Simulation summary

* NaCdPO4 (No. 82), +3% biaxial strain in the (100) plane, other dimensions held: GGA-PBEsol computed band gap 2.99 eV
* Mg2Hg2S3Te (No. 65): HSE computed band gap 0.00 eV
* Nb3W (No. 223), +3.38% shear strain between [001] and [110]: SCAN computed band gap 0.00 eV
* HfIn3N4 (Pm-3m): HSE computed band gap 0.00 eV
* Ca2Zn2S3Se (No. 6): HSE computed band gap 2.62 eV
* MgTe (Fm-3m), +4.5% biaxial strain in the (111) plane, other dimensions held: M06-SX computed band gap 0.97 eV; vs measured: unstrained MgTe (F-43m): band gap 3.6 eV
* Rb3LuCl6 (R-3): optPBE-vdW computed band gap 4.99 eV
* ZrNbSi2 (No. 11): HSE computed band gap 0.00 eV
* Pb4Zr3O10 (No. 139): HISS computed band gap 3.60 eV
* Pb2ZnSnSe4 (P2/m), on the lattice of Pb2CdSnSe4: HISS computed band gap 0.00 eV
* AlPS2Se2 (No. 5): N12 computed band gap 1.83 eV
* Fr2NbSeCl5 (No. 107), +3% uniaxial strain along [001]: HSE computed band gap 2.70 eV